DFT results

Compound & Symmetry & System & observed & Method & Remark & Result \\
\hline
CSi3 & P-4m2 & - & - & PBE & - & elastic modulus C44 111.1 GPa \\
cubic antiperovskite Ca3NAs & - & - & - & LDA & - & elastic modulus C44 51.94 GPa; ν (Hill average) 0.177; longitudinal acoustic velocity (polycrystalline average) 6.609 km s⁻¹; polycrystalline transverse sound velocity 4.139 km s⁻¹; θD from elastic constants 498.4 K \\
ordered Ge2.5Sn0.5N4 & R-3m & - & - & SevenNet-l3i5+D3(BJ) (machine-learned potential) & - & elastic modulus C44 115.8 GPa \\
Hg2Zn2S3Se & P3m1 & - & - & Stillinger-Weber (force field) & - & elastic modulus C44 21.76 GPa; ν (Hill average) 0.355; longitudinal acoustic velocity (polycrystalline average) 4.189 km s⁻¹; polycrystalline transverse sound velocity 1.987 km s⁻¹; θD from elastic constants 234.4 K \\
Hf2ZrNbO8 & P-42m & - & - & SevenNet-0 (machine-learned potential) & - & elastic modulus C44 26.46 GPa; ν (Hill average) 0.393; longitudinal acoustic velocity (polycrystalline average) 5.173 km s⁻¹; polycrystalline transverse sound velocity 2.171 km s⁻¹; θD from elastic constants 325.7 K \\
MgMnO2 & P3m1 & - & - & SevenNet-0 (machine-learned potential) & - & elastic modulus C44 27.77 GPa \\
Ta8C5 & R-3m & - & - & MACE-MPA-0 (machine-learned potential) & - & elastic modulus C44 71.25 GPa; ν (Hill average) 0.331; longitudinal acoustic velocity (polycrystalline average) 5.291 km s⁻¹; polycrystalline transverse sound velocity 2.662 km s⁻¹; θD from elastic constants 378.0 K \\
NiCu2Al & R3m & - & - & MACE-MPA-0 (machine-learned potential) & - & elastic modulus C44 54.84 GPa; ν (Hill average) 0.328; longitudinal acoustic velocity (polycrystalline average) 5.323 km s⁻¹; polycrystalline transverse sound velocity 2.695 km s⁻¹; θD from elastic constants 389.4 K \\
ordered HfGe0.5Si0.5O4 & I-4 & - & - & MACE-MPA-0 (machine-learned potential) & - & elastic modulus C44 76.55 GPa; ν (Hill average) 0.311; longitudinal acoustic velocity (polycrystalline average) 6.669 km s⁻¹; polycrystalline transverse sound velocity 3.494 km s⁻¹; θD from elastic constants 535.5 K \\
LaAgBiSb & P4/nmm & - & - & MACE-MPA-0 (machine-learned potential) & - & elastic modulus C44 32.86 GPa \\
SrHfCO & P3m1 & - & - & MACE-MPA-0 (machine-learned potential) & - & elastic modulus C44 12.93 GPa; ν (Hill average) 0.398; longitudinal acoustic velocity (polycrystalline average) 4.477 km s⁻¹; polycrystalline transverse sound velocity 1.842 km s⁻¹; θD from elastic constants 235.2 K \\
Hg6SSe4Te & P3m1 & - & - & MACE-MPA-0 (machine-learned potential) & - & elastic modulus C44 11.55 GPa; ν (Hill average) 0.352; longitudinal acoustic velocity (polycrystalline average) 2.771 km s⁻¹; polycrystalline transverse sound velocity 1.326 km s⁻¹; θD from elastic constants 140.7 K \\
CaNi2 & Fd-3m & at the lattice parameters of CaPd2 & - & PBE & - & elastic modulus C44 23.60 GPa; highest spin magnetic moment among all atomic sites 0.221 Bohr magnetons; ν (Hill average) 0.205; longitudinal acoustic velocity (polycrystalline average) 3.578 km s⁻¹; polycrystalline transverse sound velocity 2.180 km s⁻¹; θD from elastic constants 267.1 K \\
ordered In0.5Ga0.5S & P4/mmm & - & - & SevenNet-l3i5 (machine-learned potential) & - & elastic modulus C44 17.50 GPa; ν (Hill average) 0.330; longitudinal acoustic velocity (polycrystalline average) 4.209 km s⁻¹; polycrystalline transverse sound velocity 2.121 km s⁻¹; θD from elastic constants 257.6 K \\
PbGeC2 & P3m1 & at the lattice parameters of PbSiC2 & - & PET-MAD-S 1.6 (machine-learned potential) & - & elastic modulus C44 72.56 GPa; ν (Hill average) 0.279; longitudinal acoustic velocity (polycrystalline average) 5.797 km s⁻¹; polycrystalline transverse sound velocity 3.210 km s⁻¹; θD from elastic constants 439.8 K \\
NbCrAlC & P6_3mc & - & - & MACE-MPA-0 (machine-learned potential) & - & elastic modulus C44 113.4 GPa; ν (Hill average) 0.270; longitudinal acoustic velocity (polycrystalline average) 7.237 km s⁻¹; polycrystalline transverse sound velocity 4.061 km s⁻¹; θD from elastic constants 572.3 K \\
ordered MgSn0.5Si0.5N2 & I-4 & - & - & PET-OMat-S+D3(BJ) (machine-learned potential) & - & elastic modulus C44 120.3 GPa \\
NiO & R-3m & - & ordered moment = 2 μB (rhombohedral, for Ni, neutron diffraction), Poisson's ratio = 0.278 (trigonal, single crystal, 296 K, Hill average from single-crystal constants, ultrasonic pulse), longitudinal speed of sound = 6.58 km/s (trigonal, single crystal, 296 K, Hill average from single-crystal constants, ultrasonic pulse), transverse speed of sound = 3.651 km/s (trigonal, single crystal, 296 K, Hill average from single-crystal constants, ultrasonic pulse), Debye temperature = 579.2 K (trigonal, single crystal, 296 K, from elastic constants, ultrasonic pulse) & PBEsol & - & elastic modulus C44 103.7 GPa; highest spin magnetic moment among all atomic sites 1.263 Bohr magnetons; ν (Hill average) 0.345; longitudinal acoustic velocity (polycrystalline average) 6.785 km s⁻¹; polycrystalline transverse sound velocity 3.297 km s⁻¹; θD from elastic constants 535.4 K \\
Na4AgTl3 & P-4m2 & - & - & PET-OMAD-S (machine-learned potential) & - & elastic modulus C44 19.68 GPa \\
Au & Fm-3m & - & C44 = 42 GPa (fcc) & optB88-vdW & - & elastic modulus C44 56.29 GPa \\
Nb6WC2As5 & P3m1 & - & - & PET-OMAD-S (machine-learned potential) & - & elastic modulus C44 142.4 GPa \\
NaMnVF6 & P4_2nm & - & - & MACE-MPA-0 (machine-learned potential) & - & elastic modulus C44 24.25 GPa; ν (Hill average) 0.319; longitudinal acoustic velocity (polycrystalline average) 5.637 km s⁻¹; polycrystalline transverse sound velocity 2.906 km s⁻¹; θD from elastic constants 404.4 K \\
WC & P6_3mc & - & WC (P-6m2): Poisson's ratio = 0.22 (298 K), longitudinal speed of sound = 6900 m/s, transverse speed of sound = 4.4 km/s (ceramic, 98.5% dense, sound velocity measurement); WC (hexagonal, P-6m2): Debye temperature = 493 K (calorimetric, computed per mole of metal atoms, not per mole of all atoms, low-temperature specific heat) & PET-MAD-S 1.6 (machine-learned potential) & - & elastic modulus C44 18.40 GPa; ν (Hill average) 0.432; longitudinal acoustic velocity (polycrystalline average) 4.890 km s⁻¹; polycrystalline transverse sound velocity 1.692 km s⁻¹; θD from elastic constants 246.5 K \\
Ga3As2Bi & I-4m2 & - & - & LDA & doubtful & elastic modulus C44 40.55 GPa; ν (Hill average) 0.271; longitudinal acoustic velocity (polycrystalline average) 4.078 km s⁻¹; polycrystalline transverse sound velocity 2.285 km s⁻¹; θD from elastic constants 258.2 K \\
LuTaSe4 & P-4m2 & - & - & SevenNet-0 (machine-learned potential) & - & elastic modulus C44 8.46 GPa \\
LaAl6 & P4/nbm & - & - & MACE-MPA-0 (machine-learned potential) & - & elastic modulus C44 25.48 GPa; ν (Hill average) 0.359; longitudinal acoustic velocity (polycrystalline average) 5.545 km s⁻¹; polycrystalline transverse sound velocity 2.601 km s⁻¹; θD from elastic constants 318.9 K \\
InGaAlAs3 & P3m1 & - & - & PBE & - & elastic modulus C44 29.83 GPa \\
ordered In0.25Ga0.75Se0.75S0.25 & P3m1 & - & - & PET-OMat-S+D3(BJ) (machine-learned potential) & - & elastic modulus C44 9.24 GPa \\
InAl2Sb3 & P3m1 & - & - & PET-MAD-S 1.6 (machine-learned potential) & - & elastic modulus C44 20.52 GPa; ν (Hill average) 0.288; empirical Vickers hardness estimate 3.576 GPa; longitudinal acoustic velocity (polycrystalline average) 4.102 km s⁻¹; polycrystalline transverse sound velocity 2.237 km s⁻¹; θD from elastic constants 235.9 K \\
Al3AsSb2 & I-4m2 & - & - & PET-MAD-S 1.6 (machine-learned potential) & - & elastic modulus C44 42.65 GPa \\
Fe3RuPtNi & P3m1 & - & - & MACE-MPA-0 (machine-learned potential) & not the ground state & elastic modulus C44 39.37 GPa; ν (Hill average) 0.375; longitudinal acoustic velocity (polycrystalline average) 4.869 km s⁻¹; polycrystalline transverse sound velocity 2.175 km s⁻¹; θD from elastic constants 310.8 K \\
ordered Zn2Ge0.5Si0.5O4 & I-4 & - & - & SevenNet-l3i5+D3(BJ) (machine-learned potential) & - & elastic modulus C44 60.43 GPa; ν (Hill average) 0.357; longitudinal acoustic velocity (polycrystalline average) 6.041 km s⁻¹; polycrystalline transverse sound velocity 2.852 km s⁻¹; θD from elastic constants 417.9 K \\